DFT results

compound, space group, case, functional, remark, result, experiment
bismuth triselenide, -, free-standing 2D crystal, PBE, -, electron affinity 5.11 eV, -
Co1 Cu1, No. 187, -, PBE, -, electronic density of states near the Fermi level (within about 0.2 eV) 0.971 states/eV per atom; mean carrier speed at the Fermi energy 3.280 10⁵ m/s; spin polarization P close to the Fermi level -65.35 %; max. atomic spin moment ms 1.691 μB, -
aluminum nitride, -, -, AM05, -, elastic modulus C33 352.8 GPa; elastic modulus C44 112.0 GPa; Hill-averaged Poisson ratio 0.252; Vickers hardness HV from an empirical formula 18.08 GPa; polycrystalline longitudinal sound velocity 10.53 km/s; transverse acoustic velocity vT in polycrystalline form 6.066 km/s, "C33 = 390 GPa (wurtzite, 300 K), C44 = 125 GPa (wurtzite, 298 K), Poisson's ratio = 0.24 (ceramic, substrate material), Knoop hardness = 1200 kgf/mm² (wurtzite, 300 K), longitudinal speed of sound = 11.27 km/s, transverse speed of sound = 6333 m/s (wurtzite)"
O6 Si2 Ti1, No. 5, (100)-plane biaxial strain: +1%, rigid-ion Morse (force field), -, E_strain 0.456 meV atom⁻¹; mean in-plane normal stress in the tension-positive convention 0.481 GPa, -
TiTaRuCo5, Pmm2, -, PBEsol, -, formation energy from the elements -0.26 eV per atom, -
Cu2 Mn1 O8 V3, No. 159, -, r2SCAN, -, net spin moment 0.57 Bohr magnetons per atom, -
As1 B1 Ga1 Sb1, No. 160, -, PBE, -, hole conductivity effective mass (directional harmonic mean) 0.130 m_e; polycrystalline shear modulus in the Voigt-Reuss-Hill approximation 55.20 GPa; E_Hill 132.7 GPa; elastic modulus C11 155.3 GPa; elastic modulus C12 35.31 GPa, -
Mn2SeTe, C222, -, HSE06, -, calculated energy band gap 2.36 eV, "Mn2SeTe (alloy, P63mc): band gap = 2.7 eV (film, UV-visible optical transmission)"
Au2 C1 Na4 S1, No. 38, -, PET-OMAD-S (machine-learned potential), -, lowest zone-center optical phonon frequency (negative if imaginary) 29.68 cm^-1, -
Fe1 Mn1 Pt2, No. 47, -, PBEsol, not the ground state, net spin moment 1.86 Bohr magnetons per atom, -
Ge5Si7, P3m1, -, PBE, -, average volume per atom 21.7 Å^3/atom, -
SnGeSi4N8, Pm, +0.5% biaxial strain in the (001) plane, MACE-MPA-0 (machine-learned potential), -, E_strain 0.563 meV atom⁻¹; mean in-plane normal stress in the tension-positive convention 1.522 GPa, -
Sr2ZrRuO6, C2/m, -, WC, -, net spin moment 0.20 Bohr magnetons per atom, -
V3 Zn1, No. 25, -, SevenNet-l3i5 (machine-learned potential), doubtful: it relaxed to a cell whose proportions differ from the given one's by over 8%, average volume per atom 14.0 Å^3/atom, -
Ba2AsSbS6, Fm-3m, -, PBEsol, -, electronic density of states near the Fermi level (within about 0.2 eV) 0.470 states/eV per atom, -
CdZn2O3, Imm2, +0.75% biaxial strain in the (001) plane, PBEsol, -, unit-cell edge length a 3.327 Å; lattice constant b 10.09 Å; c-axis length 4.672 Å; ρ 6.168 g/cm³; nearest-neighbor distance averaged over all atoms 2.003 Å; minimum distance from Zn to its nearest neighbors 1.963 Å, -